Computed values

B1 C1 V2 (Amm2) by r2SCAN meta-GGA -> lattice constant a 2.867 Å, lattice constant b 3.041 Å, lattice constant c 7.849 Å, density 6.052 g/cm³, mean distance to the nearest neighbour 1.959 Å
C3 S1 Se2 Y6 (C2/m), ε_biax = +1% in the (001) plane by r2SCAN meta-GGA -> lattice constant a 6.569 Å, lattice constant b 11.38 Å, lattice constant c 6.821 Å, density 5.225 g/cm³, mean distance to the nearest neighbour 2.633 Å, shortest distance from Se to its first shell of neighbours 2.908 Å
Cd1 In2 O6 Sn1 (R-3) by r2SCAN meta-GGA -> lattice constant a 5.598 Å, lattice constant c 14.79 Å, density 6.908 g/cm³, mean distance to the nearest neighbour 2.102 Å
Cs2 Na2 Te4 Ti1 (C222) by r2SCAN meta-GGA -> lattice constant a 7.251 Å, lattice constant b 15.04 Å, lattice constant c 7.144 Å, density 3.709 g/cm³, mean distance to the nearest neighbour 3.021 Å, mean distance from Cs to its 14 nearest neighbours 4.362 Å
Ga2 N4 Sn1 Zn1 (Pmm2) by r2SCAN meta-GGA -> lattice constant a 3.281 Å, lattice constant b 6.549 Å, lattice constant c 4.634 Å, density 6.330 g/cm³, mean distance to the nearest neighbour 1.964 Å, mean distance from Ga to its 4 nearest neighbours 1.968 Å
Nb1 O4 W1 (P-42_1m) by DFT (PBEsol) -> lattice constant a 4.924 Å, lattice constant c 5.630 Å, density 8.291 g/cm³, mean distance to the nearest neighbour 1.992 Å
Mg3 Se1 Te3 Zn1 (Pmm2) by r2SCAN meta-GGA -> lattice constant a 4.403 Å, lattice constant b 8.943 Å, lattice constant c 6.212 Å, density 4.073 g/cm³, mean distance to the nearest neighbour 2.641 Å, mean distance from Te to its 4 nearest neighbours 2.758 Å
In2SnS (I-42d) by r2SCAN meta-GGA -> lattice constant a 6.233 Å, lattice constant c 12.79 Å, density 5.085 g/cm³, mean distance to the nearest neighbour 2.694 Å, mean distance from Sn to its 4 nearest neighbours 2.783 Å
S2 Te1 Zn3 (I-4m2) by r2SCAN meta-GGA -> lattice constant a 4.000 Å, lattice constant c 16.75 Å, density 4.808 g/cm³, mean distance to the nearest neighbour 2.406 Å, shortest distance from Te to its first shell of neighbours 2.589 Å, longest distance from Te to its first shell of neighbours 2.589 Å
Y2H2SeS3 (Pm) by r²SCAN+D3(BJ) -> lattice constant a 5.506 Å, lattice constant b 4.053 Å, lattice constant c 7.859 Å, density 3.362 g/cm³, mean distance to the nearest neighbour 2.049 Å, β of the conventional cell 90.76 °
S3 Se1 Sn1 Zn2 (Cm) by HSE06 hybrid DFT -> lattice constant a 7.800 Å, lattice constant b 7.894 Å, lattice constant c 6.623 Å, density 4.231 g/cm³, mean distance to the nearest neighbour 2.381 Å, β of the conventional cell 125.2 °
F6 Tl2 Zr1 (P-3m1), under 7.5 GPa by r2SCAN meta-GGA -> lattice constant a 5.847 Å, lattice constant c 4.512 Å, density 7.632 g/cm³, mean distance to the nearest neighbour 2.152 Å, shortest distance from F to its first shell of neighbours 2.001 Å, longest distance from F to its first shell of neighbours 2.001 Å
WSi (P4/nmm) by r2SCAN meta-GGA -> lattice constant a 3.167 Å, lattice constant c 5.578 Å, density 12.58 g/cm³, mean distance to the nearest neighbour 2.567 Å, shortest distance from Si to its first shell of neighbours 2.567 Å, longest distance from Si to its first shell of neighbours 3.167 Å
L21 NbRu2Al, +0.5% [111] uniaxial strain by r2SCAN meta-GGA -> lattice constant a 6.159 Å, density 9.156 g/cm³, mean distance to the nearest neighbour 2.663 Å, shortest distance from Al to its first shell of neighbours 2.663 Å, longest distance from Al to its first shell of neighbours 2.679 Å, mean transverse strain -0.138 % [experimental value: unstrained NbRu2Al (Fm-3m): a = 6.135 Å (diffraction)]
Rh3NiAl2 (P4/mmm) by r2SCAN meta-GGA -> lattice constant a 2.969 Å, density 8.987 g/cm³, mean distance to the nearest neighbour 2.554 Å, mean distance from Ni to its 14 nearest neighbours 2.724 Å
Cd3 Te5 Zn2 (R3m), +3% [11-20] uniaxial strain by HSE06 hybrid DFT -> lattice constant a 4.510 Å, lattice constant c 55.31 Å, density 5.543 g/cm³, mean distance to the nearest neighbour 2.745 Å, shortest distance from Te to its first shell of neighbours 2.661 Å, longest distance from Te to its first shell of neighbours 2.836 Å